Formula; Space group; Theory; Shear modulus of elasticity [GPa]; Young's modulus [GPa]; lab value
La2Te; R-3m; DFT-PBEsol; 15; 40; -
AuSb3; R-3m, #166; r2SCAN+rVV10; 31; 83; -
NaH3Se2O6; P21/c, #14; r2SCAN+rVV10; 15; 38; -
AlB2; P6/mmm; DFT-r2SCAN; 126; 311; Young's modulus = 500 GPa (platelet)
KBiO2; C2/c; DFT-r2SCAN; 19; 49; -
ScMgIn; P-62m; r2SCAN+rVV10; 45; 110; -
Ni8Pd3As4; Fm-3m, #225; DFT-r2SCAN; 63; 170; -
Na2Ca2Ta3O10; I4/mmm; DFT-r2SCAN; 58; 153; -
AlSiCN; Pmn21, #31; r2SCAN+rVV10; 160; 386; -
Sr3GeO; Pnma; r2SCAN+rVV10; 37; 89; -
Hf4CoN2; Cmcm; DFT-r2SCAN; 128; 318; -
LaY3Sc4O12; Pm, #6; DFT-r2SCAN; 87; 225; -
rock salt PbSe; Fm-3m, #225; DFT-r2SCAN; 30; 74; shear modulus = 26.2 GPa (isotropic average of measured elastic constants), Young's modulus = 64.8 GPa
Y4As3; R-3m, #166; r2SCAN+rVV10; 38; 96; -
Al2Ge4O10(O2); P-1, #2; r2SCAN+rVV10; 39; 95; -
RbErZnSe3; Cmcm, #63; DFT-r2SCAN; 16; 40; -
AgAlSiTe4; I-4, #82; DFT-r2SCAN; 18; 46; -
ScGa2; Cmmm, #65; DFT-r2SCAN; 60; 145; -
Na6Cu9(PO4)8; P-1, #2; r2SCAN+U; 38; 96; -
ordered CuIn0.5Al0.5Se1.5S0.5; P1, #1; DFT-r2SCAN; 28; 74; -
Cu5Sn2; Cmcm, #63; DFT-PBEsol; 38; 103; -
Sr3CaAu; Cm, #8; DFT-r2SCAN; 8; 21; -
BaY2CoO5; Immm, #71; r2SCAN+U; 71; 181; -
Cs2LiTmCl6; Fm-3m, #225; DFT-r2SCAN; 13; 32; -